{"compound": "CuAgS", "space_group": "Cmcm", "system": "-3% biaxial strain in the (001) plane", "method": "PBEsol+D3", "remark": "doubtful: it relaxed to a cell whose proportions differ from the given one's by over 8%", "strain-induced change in total energy [meV atom⁻¹]": 18.52, "average in-plane stress (σxx + σyy)/2 (tensile > 0) [GPa]": -6.324}
{"compound": "BiCrS₂", "space_group": "C2/m", "method": "GGA-PBEsol", "remark": "doubtful: it relaxed to a cell whose proportions differ from the given one's by over 8%", "atomic volume [Å3/atom]": 21.0}
{"compound": "IrRu₃", "space_group": "P3m1", "system": "-3.6% biaxial strain in the (0001) plane", "method": "PET-OMAD-S (machine-learned potential)", "atomic volume [Å3/atom]": 12.8}
{"compound": "keatite (SiO2)", "space_group": "P43212", "system": "-1.5% uniaxial strain along [110]", "method": "GGA-PBEsol", "a [Å]": 7.493, "cell parameter along the c axis [Å]": 9.239, "density [g/cc]": 2.308, "⟨dNN⟩ [Å]": 1.615, "shortest O nearest-neighbour distance [Å]": 1.609, "d_max from O to its first coordination shell [Å]": 1.624, "lab value": "unstrained SiO2 (P43212): a = 7.462, c = 8.596 Å (powder, 298 K, synchrotron X-ray diffraction); unstrained SiO2 (amorphous, fused quartz fiber): density = 2.2 g/cm³"}